SrTiF5 [C2/c], at 6 GPa / optPBE-vdW / largest single-site spin moment (m_max) 0.884 μ_B
CoC2N2S2 [C2/m], at 1 GPa / rVV10 / largest single-site spin moment (m_max) 0.780 μ_B; vs measured: CoC2N2S2 (C2/m) at ambient pressure: ordered moment 3.02 μB (for Co, 1.5 K, neutron powder diffraction)